Computed values

When Ti2NiAl5 (space group P2) (at 4 gigapascals) is calculated with LDA, the density of states within about 0.2 eV of the Fermi energy is 0.576 states/eV per atom.

When TaWSe4 (space group C2/m) (ε_[001] = +2%, uniaxial) is calculated with vdW-DF (remark: doubtful), the density of states within about 0.4 eV of the Fermi energy is 0.455 states/eV per atom.

We ran PBE+D3(BJ) on PtReS3Se (space group P3m1) and found that its net magnetization is 0.03 Bohr magnetons per atom.

We ran r2SCAN on InAl2P3 (space group P3m1) and found that its incompressibility is 83 GPa.

We ran MACE-MPA-0 (machine-learned potential) on MnB2 (manganese diboride) (space group P6/mmm) (in the unit cell of TiB2) and found that its min. optical phonon freq. at Γ (imag. as negative) is 294.1 cm^-1.

When NiPS3 (nickel phosphorus trisulfide) (space group C2/m) is calculated with PBE+D3(BJ), the unit-cell parameter a is 5.748 Å, the unit-cell edge length b is 9.960 Å, the c-axis length is 6.446 Å, the crystallographic density D_x is 3.498 g/cm3, the nearest-neighbor distance averaged over all atoms is 2.112 Å and the angle β between the conventional lattice vectors a and c is 107.1 deg. Experimentally, it has a = 5.811, b = 10.089, c = 6.628 Å (monoclinic layered, on the paper's own axes).

We ran PBEsol on GeSiN2O (space group Cc) (remark: doubtful) and found that its hole effective mass (harmonic mean over directions) is 5.093 m_e.

We ran GLLB-SC on Ta3VO10 (space group Pm) (+1.6% biaxial strain parallel to (001)) and found that its calculated band-gap energy is 2.83 eV.

We ran PBEsol on HfTiOs2As2 (space group Amm2) (+1% biaxial strain in the (100) plane, other dimensions held) (remark: doubtful: the average over energy may be far from the value at the Fermi level itself, and can even change the other way) and found that its density of states within about 0.4 eV of the Fermi energy is 0.584 states/eV per atom.

When wurtzite SiGe (space group P63mc) (+3% biaxial strain parallel to (0001)) is calculated with PBEsol, the unit-cell parameter a is 4.016 Å, the c-axis length is 6.382 Å, the crystallographic density D_x is 3.752 g/cm3, the nearest-neighbor distance averaged over all atoms is 2.419 Å, the shortest Ge nearest-neighbour distance is 2.419 Å and the maximum distance from Ge to its first-shell neighbors is 2.444 Å.

We ran vdW-DF-C09 on CdCoO2 (space group Pmmm) and found that its E_form is -0.85 eV per atom.

When BaSrTi2O6 (BST50) (space group I4mm) (+2.4% biaxial strain parallel to (001)) is calculated with PBE, the electron effective mass is 0.62 m_e.

When Co3PtGeSi3 (space group R3) (+2.4% biaxial strain parallel to (0001)) is calculated with RPBE, the density of states within about 0.2 eV of the Fermi energy is 0.480 states/eV per atom.

When Ba2HfPbO6 (space group P4/mmm) is calculated with LDA, the crystallographic density D_x is 8.638 g/cm3, the nearest-neighbor distance averaged over all atoms is 2.238 Å, the unit-cell parameter a is 4.177 Å, the c-axis length is 8.332 Å and the average of the 5 shortest interatomic distances from the Ba site is 2.937 Å.

When a 2D form of WMoSeS2Te is calculated with rSCAN (remark: doubtful), the E_vac − E_VBM is 6.18 eV.

We ran LAK on Mn2SSe (space group P-6m2) and found that its net magnetization is 0.00 Bohr magnetons per atom.